DFT-PBE run on TaNbAsP(010) surface (Imm2, no. 44), 3.4 Å slab finished: ionization energy = 4.86 eV
DFT-PBEsol run on Ru2FeSn (Fm-3m, no. 225) finished: lattice parameter along the a axis = 6.148 angstrom, crystallographic density Dx = 10.77 g/cc, mean nearest-neighbour distance = 2.662 angstrom, smallest interatomic separation = 2.662 angstrom; vs experiment: a = 6.202 Å (diffraction)
DFT (r2SCAN) run on SnGeO4 (I41/a) finished: calculated energy gap = 1.99 eV
DFT (LDA) run on MgPb, (100) film, about 11 Å thick (on the ordered crystal's own axes), with In for the outermost Mg finished: average DOS within approximately ±0.2 eV of the Fermi level = 0.424 states/eV per atom
HSE06@PBE run on LiAlS2 (R3m, no. 160) finished: calculated largest energy gap near the Fermi level = 2.680 eV, calculated highest occupied to lowest unoccupied eigenvalue gap = 2.680 eV
TPSS run on SnZnTe2 (R3m, no. 160), 2D sheet, 1L (remark: doubtful) finished: electron affinity χ = 3.73 eV
DFT-PBEsol run on Cu2TlSe2 (I4/mmm) finished: average DOS within approximately ±0.4 eV of the Fermi level = 0.455 states/eV per atom
DFT-PBEsol run on cubic antiperovskite Cu3PdN finished: average DOS within approximately ±0.4 eV of the Fermi level = 0.142 states/eV per atom
PBE+D3(BJ) run on SnSiGe2O8 (Immm, no. 71) finished: directionally averaged hole effective mass (harmonic mean) = 1.359 m_e
DFT (LDA) run on NiAs-type ScTe, point defect Y_{Sc}, biaxial ε∥ = +1% on (0001), doping level 1/18 (remark: doubtful: it includes the strain energy of another functional's geometry) finished: ΔE_sub = -0.21 eV
DFT (LDA) run on L12 Pt3Ni (Pm-3m, no. 221) (remark: not the ground state) finished: average DOS within approximately ±0.2 eV of the Fermi level = 1.695 states/eV per atom, mean Fermi velocity ⟨vF⟩ = 2.831 10⁵ m/s, spin polarization around the Fermi energy = -43.72 %, highest spin moment of any atom = 0.739 μ_B
r2SCAN+D4 run on CdZn2Te3 (P3m1, no. 156), point defect V_{Cd}^{0}, 24-atom supercell (remark: doubtful: the moment doesn't fit the electron count, so bands are partly filled on this k-mesh) finished: net spin magnetization integrated over the cell = 0.778 μ_B, highest spin moment of any atom = 0.072 μ_B